Simulation summary

* tetragonal Rb₂AsF₅ [I4mm]: HSE06 heat of formation -2.55 eV atom⁻¹
* hexagonal Pt₂Ge [P6₃/mmc]: optPBE-vdW average volume per atom 16.3 Å³ per atom
* hexagonal beryllium [P6₃/mmc]: HSE06 density of states N(E) averaged over approximately E_F ± 0.4 eV 0.051 states/eV per atom
* tetragonal ordered BaSe₀.₅Te₀.₅ [P4/mmm]: r2SCAN0 average volume per atom 40.2 Å³ per atom
* orthorhombic silver thiophosphate [Pmn2₁], +1.5% biaxial strain in the (001) plane: GGA-PBEsol E(ε) − E(0) 2.365 meV per atom, average in-plane normal stress (+ tensile, − compressive) 1.253 GPa
* tetragonal Hf₈CuRuRh₂ [I4/mmm]: r²SCAN (remark: without LO-TO splitting) maximum zone-center phonon frequency (no LO-TO splitting) 178 cm^-1
* hexagonal Y₃CuSi₂Al₃ [P6̄2m]: HSE06 density of states N(E) averaged over approximately E_F ± 0.2 eV 0.384 states/eV per atom
* SrPdH2 [R-3m]: r²SCAN calculated density 4.716 g/cm^3, mean distance to the closest neighbouring atom 1.867 Å, lattice constant a 4.250 Å, cell length c 13.24 Å, mean distance between the strontium site and the 6 closest atoms 2.516 Å
* tetragonal MgAu₂Sn [P4/mmm]: GGA-PBEsol wavenumber of the lowest-lying optical phonon at the Brillouin zone centre (negative if imaginary) 27.72 cm^-1
* hexagonal Zr₄AsO₂S [P6̄m2]: HSE06 theoretical VBM–CBM gap 0.00 eV
* monoclinic ordered Ge₀.₅Si₁.₅C₃ [Cm], at 15 GPa: r²SCAN (remark: without LO-TO splitting) maximum zone-center phonon frequency (no LO-TO splitting) 1125 cm^-1
* rhombohedral Sc₂Pd₃Sn₂ [R3m]: GGA-PBEsol density of states N(E) averaged over approximately E_F ± 0.2 eV 0.672 states/eV per atom, G_H 35.49 GPa, Young's modulus (Voigt–Reuss–Hill average) 96.97 GPa, elastic constant C11 180.4 GPa, elastic constant C12 107.7 GPa, elastic constant C13 81.28 GPa
* tetragonal Sc₂AuAg [P4/mmm]: MACE-MPA-0 (machine-learned potential) (remark: without LO-TO splitting) maximum zone-center phonon frequency (no LO-TO splitting) 188 cm^-1
* 2H-WSe2 [P63/mmc], +3% uniaxial strain along [11-20]: r2SCAN+rVV10 average volume per atom 21.1 Å³ per atom; vs observed: unstrained WSe2 (P63/mmc): volume = 20.15 Å³/atom (diffraction)
* trigonal MgCdMn₄Te₆ [P3m1], on the lattice of MgCdZn4Te6: SevenNet-0 (machine-learned potential) wavenumber of the lowest-lying optical phonon at the Brillouin zone centre (negative if imaginary) 15.55 cm^-1
* rhombohedral ordered In₀.₂Al₀.₈N [R3̄m]: PET-MAD-S 1.6+D3(BJ) (machine-learned potential) wavenumber of the lowest-lying optical phonon at the Brillouin zone centre (negative if imaginary) 122.6 cm^-1, average lattice thermal conductivity at 300 K 14.78 W m⁻¹ K⁻¹, κ_L (⊥ c, 300 K) 16.48 W m⁻¹ K⁻¹, lattice thermal conductivity in the c direction at 300 K 11.38 W m⁻¹ K⁻¹, lattice thermal conductivity (κ_xx + κ_yy + κ_zz)/3 at 300 K with one isotope per element 14.79 W m⁻¹ K⁻¹
* Na2Bi2O2SSe [P4mm], +1.5% uniaxial strain along [001]: r²SCAN E(ε) − E(0) 1.040 meV per atom, uniaxial stress (tension positive) 1.162 GPa
* tetragonal Ti₂PtNiGe₂ [P4̄m2]: GGA-PBEsol (remark: doubtful) ⟨ε_∞⟩ 20.89, isotropically averaged refractive index n(λ → ∞) 4.571
* rutile GeO2 [P42/mnm], +1.5% shear strain between [001] and [110]: r²SCAN (remark: without LO-TO splitting) maximum zone-center phonon frequency (no LO-TO splitting) 855 cm^-1; vs observed: unstrained GeO2 (rutile-type, P42/mnm): highest zone-centre phonon = 873 cm⁻¹ (300 K, micro-Raman spectroscopy)
* tetragonal CuBS₂ [I4̄2d], +3% biaxial strain in the (110) plane, other dimensions held: PET-OMat-S (machine-learned potential) E(ε) − E(0) 20.30 meV per atom, average in-plane normal stress (+ tensile, − compressive) 7.110 GPa
* tetragonal AgCuInGaTe₄ [I4̄]: GGA-PBEsol heat of formation -0.22 eV atom⁻¹
* orthorhombic ordered AlP₀.₄Sb₀.₆ [Imm2]: optB88-vdW theoretical VBM–CBM gap 0.91 eV
* orthorhombic NaLiClBr [Pmm2]: GGA-PBEsol theoretical VBM–CBM gap 4.27 eV
* cubic germanium monoxide [Fm3̄m]: r²SCAN calculated density 5.560 g/cm^3, mean distance to the closest neighbouring atom 2.365 Å, lattice constant a 4.731 Å, mean distance between the oxygen site and the 6 closest atoms 2.365 Å